Volume, by material and method

C4H14GaN (Pnma)
- calculated, r²SCAN+rVV10: 8.97 Å³/atom
- measured: 9.77 Å³/atom (220 K, diffraction)

KNaV4O9·2H2O (C2/c)
- calculated, r²SCAN+U: 12.74 Å³/atom
- measured: 12.74 Å³/atom (293 K, diffraction)

L12 TbTl3
- calculated, DFT-r2SCAN: 26.39 Å³/atom
- measured: 25.61 Å³/atom (diffraction)

CsBa2Br5 (P21/c)
- calculated, HSEsol: 36.69 Å³/atom
- calculated, r²SCAN+rVV10: 36.74 Å³/atom
- measured: 37.36 Å³/atom (diffraction)

C6H4BClFIO2 (P-1)
- calculated, r²SCAN+rVV10: 12.43 Å³/atom
- measured: 13.16 Å³/atom (123 K, diffraction)

henmilite Ca2Cu[B(OH)4]2(OH)4 (P-1)
- calculated, DFT-r2SCAN: 8.23 Å³/atom
- measured: 8.40 Å³/atom (298 K, diffraction)

In2P2O7 (P21/c)
- calculated, DFT-r2SCAN: 14.68 Å³/atom
- calculated, r²SCAN+rVV10: 14.37 Å³/atom
- measured: 14.54 Å³/atom (diffraction)

C12H2AgCl2N4 (P2/c)
- calculated, r²SCAN+rVV10: 12.51 Å³/atom
- measured: 12.97 Å³/atom (110 K, diffraction)

β-LiPb (Pm-3m)
- calculated, DFT-PBEsol: 21.59 Å³/atom
- calculated, MACE-MPA-0 (machine-learned potential): 22.85 Å³/atom
- calculated, r²SCAN+D3(BJ): 21.47 Å³/atom
- calculated, DFT-PBE: 22.64 Å³/atom
- calculated, DFT-r2SCAN: 22.19 Å³/atom
- measured: 21.84 Å³/atom (diffraction)

Cd2(SeO3)F2 (Pnma)
- calculated, DFT-r2SCAN: 15.01 Å³/atom
- measured: 14.76 Å³/atom (153 K, diffraction)

CsBrF6 (R-3)
- calculated, DFT (LDA): 14.89 Å³/atom
- calculated, DFT-r2SCAN: 17.95 Å³/atom
- calculated, HSE06+D3: 18.09 Å³/atom
- calculated, DFT-HSE06: 19.15 Å³/atom
- calculated, DFT-PBEsol: 18.27 Å³/atom
- measured: 17.48 Å³/atom (diffraction)

C8H8Br2CdN2S2 (P-1)
- calculated, r²SCAN+rVV10: 13.22 Å³/atom
- measured: 13.79 Å³/atom (298 K, diffraction)

Pr3Sn (Pm-3m)
- calculated, DFT-r2SCAN: 31.09 Å³/atom
- measured: 31.06 Å³/atom (diffraction)

Cs3Y2I9 (P63/mmc)
- calculated, DFT-r2SCAN: 48.37 Å³/atom
- calculated, r²SCAN+rVV10: 45.55 Å³/atom
- measured: 46.51 Å³/atom (diffraction)

C4H10O2SSn (Pnma)
- calculated, r²SCAN+rVV10: 10.76 Å³/atom
- measured: 10.96 Å³/atom (293 K, diffraction)

TmNi4B (P6/mmm)
- calculated, DFT-r2SCAN: 11.87 Å³/atom
- calculated, DFT-PBE: 12.15 Å³/atom
- measured: 12.28 Å³/atom (diffraction)